Crystal; Symmetry; System; Functional; Cell volume per atom [A^3/atom]; experiment
MoS8Ti2Zr; No. 10; -1.5% uniaxial strain along [100]; rVV10; 20.0; -
Fe4Hf3Nb; No. 123; -; DFT (PBEsol); 14.5; -
zinc monoxide (ZnO); No. 156; +2.4% uniaxial strain along [11-20]; DFT (PBEsol); 11.9; unstrained ZnO (P63mc): volume = 11.80 Å³/atom (diffraction)
AgAl4Co3; No. 123; -; MS-B86bl; 12.6; -
C10H12N2O4; No. 2; -; HSE06+D3; 8.7; volume = 9.23 Å³/atom (294 K, diffraction)
CaHfO6Pb2; No. 99; -; DFT (r2SCAN); 14.6; -
AuBa6Ni; No. 163; -; DFT-LDA; 44.2; -
BaCa2NP; P4/mmm; at 6 GPa; DFT (r2SCAN); 22.6; -